rev-vdW-DF2 gives WMoTe4 in P-3m1 a unit-cell edge length a of 3.535 Å and a cell parameter along the c axis of 28.17 Å.
DFT (r2SCAN) gives Sc2GaN3(100) surface in Cmc21 (5.4 Å film) a surface energy of 1.66 J m-2.
PBE+D3(BJ) predicts that a two-dimensional crystal of SnCuO2 in P4mm (3 layers) has a cleaving energy of 0.39 J m-2.
DFT (r2SCAN) predicts that chalcopyrite ZnSiAs2 has a unit-cell edge length a of 5.611 Å and a cell parameter along the c axis of 10.91 Å. In the lab, it shows a = 5.61, c = 10.88 Å (chalcopyrite, 298 K).
DFT (PBE) gives the neutral V_{Sc} defect (site 1 of 2) in Sc3In2N5 in C2/m (30-atom cell) a mean outward relaxation of the nearest neighbours around the defect of 0.170 Å and a maximum change in position of a host atom of 0.184 Å.
DFT (PBEsol) predicts that the (11-20) surface of alpha-Zr in P63/mmc (4.8 Å film) has a DOS within ~0.2 eV of E_F of 1.747 states/eV per atom.
DFT (PBE) gives clinopyroxene MgGeO3(001) surface in C2/c (10.3 Å film) a calculated E_gap of 2.08 eV. Experimentally, bulk MgGeO3 (Pbca) has an optical gap of 5.68 eV (polycrystal, 295 K, diffuse reflectance).
r2SCAN+rVV10 gives In3Al2As5(11-20) surface in R3m (6.3 Å film) (remark: doubtful: it includes the strain energy of another functional's geometry) a surface energy of 0.79 J m-2.